Simulation summary

Nb1 O3 Rb1 (P4mm, no. 99) by BLYP (remark: doubtful) => average electron effective mass 0.51 m₀
As1 Mg1 Na1 (P4/nmm, no. 129) by r2SCAN (remark: doubtful: it includes the strain energy of another functional's geometry) => enthalpy of formation -0.80 eV atom⁻¹
C3 N3 Nb5 Ta1 (P-62m, no. 189), 2 + 2 superlattice by SevenNet-0 (machine-learned potential) => C44 92.55 GPa, Poisson's ratio from the Hill-averaged bulk and shear moduli 0.355, longitudinal sound speed in the polycrystalline material 6.599 km s⁻¹, polycrystalline transverse sound velocity 3.128 km s⁻¹, Debye temperature derived from elastic moduli 468.3 K
HfCl4 (P2/c) by PBE+D3(BJ) => volume per atom 27.3 A^3/atom; vs observed: volume = 27.35 Å³/atom (diffraction)
Nb1 S2, 2D sheet, two layers, turned 180°, S over S by LDA => E_vac − E_F 6.39 eV
Al2 Ga1 P3 (P3m1, no. 156) by MACE-MPA-0 (machine-learned potential) => enthalpy of formation -0.56 eV atom⁻¹
calcite-type ScBO₃ by MACE-MPA-0 (machine-learned potential) => enthalpy of formation -3.18 eV atom⁻¹
Bi1 Sb1 Se2 Te1, 2D sheet, two layers, parallel, Se over Bi by HSE06 (remark: doubtful: the result may have an error that comes from the set-up or the analysis) => EA 4.73 eV